Benchmark for Ba3SrTa2O9 (P63/mmc)

Lattice constant c: calculated: DFT (r2SCAN) 15.9 Å | lab: 15.32 Å (diffraction)
Lattice constant a: calculated: DFT (r2SCAN) 6.027 Å | lab: 6.079 Å (diffraction)
Volume: calculated: DFT (r2SCAN) 16.61 Å³/atom; hybrid DFT (HSE06) 16.63 Å³/atom; PET-OMAD-S+D3(BJ) (machine-learned potential) 15.97 Å³/atom; DFT (PBEsol) 16.4 Å³/atom; MACE-MPA-0 (machine-learned potential) 17.13 Å³/atom | lab: 16.34 Å³/atom (diffraction)